Within DFT-PBEsol, dhcp palladium (P6_3/mmc, hexagonal) (remark: doubtful) is found to have a density of states N(E) averaged over approximately E_F ± 0.2 eV of 2.148 states/eV per atom and an unscreened plasma frequency along c of 4.408 eV. As measured, Pd (Fm-3m) has a plasma energy of 5.46 eV (Drude fit by eye to infrared optical constants).